First-principles data

According to HSE, CdHgTe2 [Pmc21] has a lattice constant a of 4.643 Å, a lattice constant b of 8.017 Å, a lattice constant c of 7.604 Å, a density of 6.667 g/cm³, a mean distance to the nearest neighbour of 2.840 Å and a mean distance from Hg to its 4 nearest neighbours of 2.844 Å.
At the r²SCAN level, Mg3TaN3 [Cmcm, orthorhombic] shows a lattice constant a of 7.817 Å, a lattice constant b of 10.60 Å, a lattice constant c of 4.426 Å, a density of 5.361 g/cm³, a mean distance to the nearest neighbour of 2.024 Å and a shortest distance from N to its first shell of neighbours of 1.916 Å.
According to HSE, Gd2S3-type Sc2O3 [Pnma] has a lattice constant a of 5.591 Å, a lattice constant b of 3.044 Å, a lattice constant c of 12.12 Å, a density of 4.443 g/cm³ and a mean distance to the nearest neighbour of 2.087 Å. In the lab, Sc2O3 (Ia-3) shows a density of 3.88 g/cm³.
At the r²SCAN level, Sc2CS [R3m, rhombohedral] shows a lattice constant a of 3.430 Å, a lattice constant c of 18.22 Å, a density of 3.595 g/cm³, a mean distance to the nearest neighbour of 2.413 Å, a shortest distance from Sc to its first shell of neighbours of 2.321 Å and a longest distance from Sc to its first shell of neighbours of 2.351 Å.
According to r²SCAN, Hf2TiCoV4Ge4 [Amm2, orthorhombic] (at 10 GPa) has a lattice constant a of 5.046 Å, a lattice constant b of 5.048 Å, a lattice constant c of 13.79 Å, a density of 9.057 g/cm³, a mean distance to the nearest neighbour of 2.539 Å and a shortest distance from Hf to its first shell of neighbours of 2.579 Å.
At the r²SCAN level, BaGeO3 (barium germanate) [R-3, rhombohedral] shows a lattice constant a of 5.304 Å, a lattice constant c of 17.42 Å, a density of 6.054 g/cm³, a mean distance to the nearest neighbour of 2.039 Å, a shortest distance from Ba to its first shell of neighbours of 2.499 Å and a longest distance from Ba to its first shell of neighbours of 2.499 Å. In the lab, BaGeO3 (hexagonal) shows a density of 4.73 g/cm³.
According to r²SCAN, Hg2Zn3S2Te3 [Imm2, orthorhombic] ([100] axis strained uniaxially by -2%) has a lattice constant a of 4.142 Å, a lattice constant b of 4.264 Å, a lattice constant c of 30.60 Å, a density of 6.417 g/cm³, a mean distance to the nearest neighbour of 2.546 Å and a shortest distance from Te to its first shell of neighbours of 2.609 Å.
According to r²SCAN, ThCr2Si2-type LaNi2As2 has a lattice constant a of 4.114 Å, a lattice constant c of 10.24 Å, a density of 7.784 g/cm³, a mean distance to the nearest neighbour of 2.532 Å, a shortest distance from Ni to its first shell of neighbours of 2.357 Å and a longest distance from Ni to its first shell of neighbours of 2.357 Å. In the lab, LaNi2As2 (I4/mmm) shows c = 9.93 Å (tetragonal ThCr2Si2-type, diffraction).
According to r²SCAN, MgCd2SSe2 [Immm, orthorhombic] has a lattice constant a of 3.922 Å, a lattice constant b of 5.537 Å, a lattice constant c of 11.80 Å, a density of 5.692 g/cm³ and a mean distance to the nearest neighbour of 2.728 Å.
At the r²SCAN level, chalcopyrite silver aluminum telluride ([110] axis strained uniaxially by -0.8%) shows a lattice constant a of 6.350 Å, a lattice constant c of 12.16 Å, a density of 5.283 g/cm³, a mean distance to the nearest neighbour of 2.672 Å, a shortest distance from Te to its first shell of neighbours of 2.632 Å and a longest distance from Te to its first shell of neighbours of 2.796 Å. Experimentally, unstrained AgAlTe2 (I-42d) has a = 6.29, c = 11.83 Å (experiment).
At the r²SCAN level, Ga2O3 [Pbcn] shows a lattice constant a of 7.350 Å, a lattice constant b of 4.996 Å, a lattice constant c of 5.110 Å, a density of 6.634 g/cm³, a mean distance to the nearest neighbour of 1.935 Å and a shortest distance from O to its first shell of neighbours of 1.930 Å. In the lab, Ga2O3 (corundum, R-3c) shows a density of 6.44 g/cm³ (calculated from unit cell).
At the GGA-PBEsol level, Zr2Nb [Cmcm, orthorhombic] shows a lattice constant a of 4.780 Å, a lattice constant b of 10.46 Å, a lattice constant c of 4.903 Å, a density of 7.462 g/cm³ and a mean distance to the nearest neighbour of 2.823 Å.